Computed values

NaSrRhF6 (space group P312) by r²SCAN+SOC -> cell volume per atom 15.1 Å³/atom
Cd6Zn2Se5Te3 (space group P3m1) by DFT (PBEsol) -> stiffness matrix element C44 13.20 GPa, ν (Hill average) 0.356, polycrystalline longitudinal sound velocity 3.492 km s⁻¹, polycrystalline shear wave velocity 1.653 km s⁻¹, Debye temperature (elastic) 180.6 K
Sn3SSe3Te2 (space group P3m1) by HSE06+D3(BJ) -> cell volume per atom 25.8 Å³/atom
Mg2SSe (space group R-3m), at 2.5 GPa by RS-DDH -> calculated lowest direct band-gap energy E_dir 4.005 eV
TiCu3 (space group P6_3/mmc) by MACE-MPA-0 (machine-learned potential) -> K0 129 GPa
InGa4Bi5 (space group I-4m2) by DFT (PBEsol) (remark: without LO-TO splitting) -> maximum zone-center phonon frequency (no LO-TO splitting) 184 1/cm
NaCeS2 (space group R-3m), constrained to the NaCeSe2 lattice by LDA+SOC -> total magnetic moment per atom 0.23 μB per atom
Li2TiN2 (space group P-3m1) by LDA+U -> lowest q = 0 optical phonon frequency ν_opt (minus sign if imaginary) 217.3 1/cm, relative permittivity εr (electronic contribution, averaged over directions) 8.561, long-wavelength refractive index n∞ averaged over polarisation directions 2.926
SrTiO3 (space group R3c) by optB88-vdW -> ΔEf -3.51 eV per atom [experiment: SrTiO3 (Pm-3m): formation enthalpy = -3.463 eV/atom (298 K, Kubaschewski's thermochemical tables)]
Ag4SnBi (space group P4/mmm) by PET-OMat-S (machine-learned potential) -> ΔEf 0.05 eV per atom
Mg2SiO4 (space group Fd-3m), +3% biaxial strain in the (110) plane by r²SCAN+D4 -> cell volume per atom 9.7 Å³/atom [experiment: unstrained Mg2SiO4 (Fd-3m): volume = 9.36 Å³/atom (diffraction)]
Cs2AsF5 (space group I4mm) by DFT-LDA (remark: doubtful) -> hole effective mass (harmonic mean over directions) 5.952 m₀
Ga2Sc2AlN5 (space group R3m), at 6 GPa by GW (G₀W₀@HSE06) -> calculated lowest direct band-gap energy E_dir 2.786 eV
ScClI2 (space group Cm) by r²SCAN+D3(BJ) -> cell volume per atom 41.8 Å³/atom
ZrPdAuSn (space group F-43m) by DFT (PBEsol) -> average DOS within approximately ±0.2 eV of the Fermi level 0.401 states/eV per atom, Fermi-surface average of vF 6.147 10⁵ m/s, stiffness matrix element C11 139.5 GPa, stiffness matrix element C12 148.4 GPa, stiffness matrix element C44 53.77 GPa
GeCd2Zn3O6 (space group R3) by r2SCAN meta-GGA -> lowest q = 0 optical phonon frequency ν_opt (minus sign if imaginary) 65.44 1/cm
ZnCuAg4 (space group C2/m) by DFT (PBEsol) -> K0 124 GPa
KSnAs (space group R3m) by r2SCAN meta-GGA -> hole effective mass (harmonic mean over directions) 0.367 m₀
In2TaNbO8 (space group P2) by HSE06 hybrid DFT -> polycrystalline longitudinal sound velocity 6.300 km s⁻¹, polycrystalline shear wave velocity 3.192 km s⁻¹, Debye temperature (elastic) 464.8 K
CaZn2AlSi (space group Imm2) by r²SCAN+rVV10 -> cell volume per atom 18.0 Å³/atom
ZnCd3SSe2Te (space group P1) by HSE06 hybrid DFT -> calculated bandgap energy 1.71 eV
Pt4Pd5Au3 (space group Cm) by PET-OMAD-S (machine-learned potential) -> VRH shear modulus G 46.00 GPa, Young's modulus (Voigt–Reuss–Hill average) 128.3 GPa, frequency of the highest optical mode at Γ in the computed cell 211.2 1/cm, mixing energy relative to PtPd2 and PtAu2 in the P-3m1 structure -26.64 meV/atom, ν (Hill average) 0.395, polycrystalline longitudinal sound velocity 3.909 km s⁻¹
Ge3Si4C7 (space group R3m) by DFT (PBEsol) -> cell volume per atom 11.0 Å³/atom
CaO3 (space group Aea2), +1.5% biaxial strain in the (001) plane by DFT (PBEsol) -> calculated lowest direct band-gap energy E_dir 2.317 eV